According to HSE, TaOF3 in Cmcm has a theoretical minimum direct energy gap of 4.85 eV, a theoretical band gap with SOC of 4.82 eV and a theoretical direct band gap with SOC of 4.82 eV. At the HSE level, Ba2PaPuO6 in P21/c shows a theoretical minimum direct energy gap of 2.82 eV. According to HSE, calcium iron indium oxide (CaFeInO4) in Cmcm has a theoretical minimum direct energy gap of 3.14 eV. According to HSE, Cs3RbCr2Br9 in P-3m1 has a theoretical minimum direct energy gap of 0.45 eV. At the r²SCAN level, barium praseodymium ruthenium oxide (Ba2PrRuO6) in C2/m (remark: 4f levels left out) shows a theoretical minimum direct energy gap of 1.21 eV. According to HSE, Cs2TeF7 in C2/c has a theoretical minimum direct energy gap of 1.70 eV and a theoretical band gap with SOC of 1.58 eV. According to HSE, KHSe3 in P-1 has a theoretical minimum direct energy gap of 1.99 eV and a theoretical band gap with SOC of 1.81 eV. At the HSE level, Co2Ti3P6TeO24 in R3 shows a theoretical minimum direct energy gap of 1.72 eV and a theoretical band gap with SOC of 1.72 eV. At the HSE level, KCrP2Se7 in C2 shows a theoretical minimum direct energy gap of 2.36 eV. According to HSE, CeBiO2Cl2 in P4mm has a theoretical minimum direct energy gap of 2.14 eV. At the HSE level, C13H20ClN3O2 in P-1 shows a theoretical minimum direct energy gap of 4.00 eV and a theoretical band gap with SOC of 3.98 eV. At the HSE level, MnGeF6 in R-3 shows a theoretical minimum direct energy gap of 5.21 eV. According to r2SCAN+rVV10, Tl5SbS4Cl2 in Amm2 has a theoretical minimum direct energy gap of 1.77 eV and a theoretical band gap with SOC of 1.39 eV. As measured, Ba2OTe (P4/nmm) has an optical gap of 3.0 eV (approximate value) and a band gap of 2.93 eV (single crystal, optical absorption edge). At the r2SCAN+rVV10 level, Ba2OTe in P4/nmm shows a theoretical minimum direct energy gap of 2.10 eV and a theoretical band gap with SOC of 1.92 eV. At the HSE level, sodium niobium fluoride (Na5Nb2F13) in C2/m shows a theoretical minimum direct energy gap of 2.19 eV. At the HSE level, barium magnesium copper phosphide (Ba2Mg2CuP3) in P63/mmc shows a theoretical minimum direct energy gap of 1.61 eV and a theoretical band gap with SOC of 1.03 eV.